Computed values

Task: estimate the HSEsol result for Cs3MgInSn3 (P212121).
Answer: calculated bandgap 1.30 eV

Q: What does r2SCAN+rVV10 give for NiMnS2 (P63/mmc)?
A: The largest site-resolved magnetic moment is 4.18 Bohr magnetons, the μ$_{0M}$ is 0.00 T and the energy change from FM to the most stable non-FM ordering is -77 meV per magnetic atom.

Q: What does r2SCAN give for Ti2GeSi3 (Pmmn)?
A: The crystal density is 4.77 g/cc, the signed distance to the hull of all other phases (positive above) is 38 meV/atom, the atomisation energy per atom is 5.04 eV per atom and the density of states at the Fermi level is 0.22 per eV per atom.

Q: What does r2SCAN give for the (2 1 0) surface of FeNi$_2$Zn (Fm$\bar{3}$m)?
A: The electron work function is 4.35 eV.

Q: What does r2SCAN+rVV10 give for BiGaO$_3$ (Pm)?
A: The total magnetic moment per atom is 0.00 μ_B/atom.

Task: estimate the HSE06 result for Gd$_3$RuO$_6$ (Ia$\bar{3}$).
Answer: calculated bandgap 2.08 eV

Q: What does r2SCAN give for the (0 1 0) surface of Zr$_2$ZnN (Cmcm)?
A: The electron work function is 4.67 eV.

Q: What does PBEsol+DMFT at 600 K, paramagnetic give for NaY$_2$RuO$_6$ (P2$_1$/c) (double counting: following, bands: pbesol, kelvin: 600)?
A: The calculated energy gap of the paramagnetic state from dynamical mean-field theory is 1.1 eV, the DMFT long-time local moment along one axis in the paramagnetic state, maximum over sites is 2.37 Bohr magnetons and the largest instantaneous local magnetic moment along one axis from DMFT is 2.69 Bohr magnetons.

Q: What does r2SCAN give for the (2 1 0) surface of HfOS (hafnium oxysulfide) (P2$_1$3)?
A: The γ$_{surf}$ is 1.14 J m⁻².

Q: What does r2SCAN give for Ba$_3$ScInN$_4$ (P2$_1$/m)?
A: The crystal density is 5.25 g/cc, the signed distance to the hull of all other phases (positive above) is 145 meV/atom, the atomisation energy per atom is 4.37 eV per atom and the density of states at the Fermi level is 0.26 per eV per atom.

Q: What does r2SCAN give for the (0 1 0) surface of V$_2$NiCuSi$_2$ (Pmn2$_1$)?
A: The γ$_{surf}$ is 2.44 J m⁻².

Task: estimate the r2SCAN result for TaV$_2$C$_2$ (C2).
Answer: enthalpy of formation -0.63 eV per atom

Q: What does r2SCAN give for InAlSn (P$\bar{3}$m1)?
A: The total magnetic moment per atom is 0.00 μ_B/atom.

Q: What does r2SCAN+rVV10 give for RuO(NO$_3$)$_2$ (P2$_1$/c)?
A: The largest site-resolved magnetic moment is 0.46 Bohr magnetons, the μ$_{0M}$ is 0.00 T and the energy change from FM to the most stable non-FM ordering is -35 meV per magnetic atom.

Task: estimate the r2SCAN+rVV10 result for InGaGe$_2$Te (C222$_1$).
Answer: enthalpy of formation -0.13 eV per atom

Task: estimate the r2SCAN+rVV10 result for Y4TiF16 (P-1).
Answer: volume per atom 13.4 Å³ per atom

Task: estimate the HSE06 result for La5P3Te (C2/m).
Answer: largest site-resolved magnetic moment 0.09 Bohr magnetons and μ$_{0M}$ 0.04 T

Task: estimate the r2SCAN result for Cs$_4$SnGe$_8$ (Cm).
Answer: total magnetic moment per atom 0.00 μ_B/atom

Q: What does r2SCAN give for LaLuMgIn (F$\bar{4}$3m)?
A: The enthalpy of formation is -0.36 eV per atom.

Task: estimate the r2SCAN+rVV10 result for CrTaMo$_4$Te$_6$ (Pm).
Answer: total magnetic moment per atom 0.00 μ_B/atom

Q: What does r2SCAN+rVV10 give for Bi$_2$IrVTe$_6$ (P$\bar{1}$)?
A: The volume per atom is 30.4 Å³ per atom.

Task: estimate the r2SCAN+U result for MnFeF$_5$ (Cmme).
Answer: crystal density 3.62 g/cc

Task: estimate the r2SCAN+rVV10 result for CoTi$_2$Te$_5$ (P2$_1$/m) (remark: the magnetic order is undecided).
Answer: total magnetic moment per atom 0.00 μ_B/atom

Task: estimate the r2SCAN result for CrNiAg$_2$ (I4/mmm).
Answer: crystal density 9.01 g/cc, signed distance to the hull of all other phases (positive above) 191 meV/atom, atomisation energy per atom 3.28 eV per atom and density of states at the Fermi level 0.60 per eV per atom

Task: estimate the r2SCAN+U result for spinel magnesium ferrite.
Answer: volume per atom 10.8 Å³ per atom
In experiments on it, the volume is 10.43 Å³/atom (diffraction).

Q: What does r2SCAN+rVV10 give for Sc$_2$S$_5$ (P$\bar{1}$)?
A: The enthalpy of formation is -1.53 eV per atom.

Q: What does r2SCAN give for Au$_5$BO$_4$ (P1)?
A: The enthalpy of formation is -0.63 eV per atom.

Task: estimate the r2SCAN result for the (110) surface of CuHg2NiO4 (P2/c).
Answer: γ$_{surf}$ 0.42 J m⁻²

Task: estimate the r2SCAN result for Ca$_3$Sb (P4/nmm).
Answer: crystal density 2.89 g/cc, signed distance to the hull of all other phases (positive above) 9 meV/atom, atomisation energy per atom 2.99 eV per atom and density of states at the Fermi level 0.23 per eV per atom

Q: What does r2SCAN give for InVMo$_2$Se$_6$ (P3m1)?
A: The volume per atom is 22.2 Å³ per atom.

Task: estimate the r2SCAN result for In$_5$C$_3$ (P$\bar{3}$).
Answer: volume per atom 21.4 Å³ per atom

Task: estimate the r2SCAN+rVV10 result for ordered Hg$_{0.5}$Cd$_{0.5}$S (I$\bar{4}$2d).
Answer: calculated direct band gap 0.61 eV